Calculated properties

[PBEsol] hexagonal Ti3C2Ge (space group No. 194): volume = 12.0 Å³/atom
[PBEsol] hexagonal NbCaB4 (space group No. 191): volume = 10.3 Å³/atom
[rVV10] SnSeS (space group P2/m): volume = 25.9 Å³/atom
[vdW-DF-cx] dhcp Pd, under uniaxial strain of +0.8% in the [11-20] direction: volume = 14.7 Å³/atom [observed: unstrained Pd (Fm-3m): volume 14.75 Å³/atom (diffraction)]
[PET-OMat-S (machine-learned potential)] orthorhombic Fe4Y2Si3Ge (space group No. 38), -2.4% (001) biaxial strain: volume = 14.9 Å³/atom
[PBEsol] tetragonal ZnZrCd (space group No. 129): volume = 18.9 Å³/atom
[MS-PBEl] ZrAgSn (space group P63mc): volume = 20.5 Å³/atom
[r2SCAN] V2CSn MAX phase: volume = 13.5 Å³/atom
[HSE12s] tetragonal GaAg2YS4 (space group No. 82): volume = 24.4 Å³/atom
[PBEsol] Heusler Fe2MnGe: volume = 11.1 Å³/atom
[PBEsol] tetragonal Al2CuCo3 (space group No. 99), +1.5% (001) biaxial strain: volume = 11.5 Å³/atom
[PBEsol] wurtzite BeO (space group P63mc), -2.25% uniaxial strain along [0001]: volume = 6.8 Å³/atom [observed: unstrained BeO (P63mc): volume 6.90 Å³/atom (diffraction)]
[r2SCAN] tetragonal ordered Cd0.75Zn0.25Te (space group No. 121): volume = 33.4 Å³/atom
[PBEsol] Ga3VO7 (space group R3m): volume = 11.9 Å³/atom
[PBEsol+D3] rhombohedral Ag3LiNa2C6 (space group No. 155), under uniaxial strain of +1.5% in the [11-20] direction: volume = 18.7 Å³/atom
[LDA] tetragonal ordered Mg0.5Cd0.5Se (space group No. 115): volume = 26.9 Å³/atom
[r2SCAN+SOC] orthorhombic Ir2TiHfY (space group No. 22): volume = 20.4 Å³/atom
[r2SCAN] tetragonal Co4Ir (space group No. 87): volume = 11.8 Å³/atom
[PET-OMAD-S+D3(BJ) (machine-learned potential)] NaLiIn2Se4 (space group I-4): volume = 27.0 Å³/atom
[HSE06] monoclinic LiO8 (space group No. 8), at 3 GPa (remark: doubtful: it relaxed to a cell whose proportions differ from the given one's by over 8%): volume = 9.9 Å³/atom
[LDA] trigonal Tl2Lu2SSe3 (space group No. 156): volume = 25.0 Å³/atom
[r2SCAN] cubic LiNiRhSc (space group No. 216): volume = 14.0 Å³/atom
[HSE06] tetragonal Ag2CaSi2 (space group No. 139): volume = 19.2 Å³/atom
[GFN1-xTB (tight binding)] trigonal Al3GaP3As (space group No. 156): volume = 21.7 Å³/atom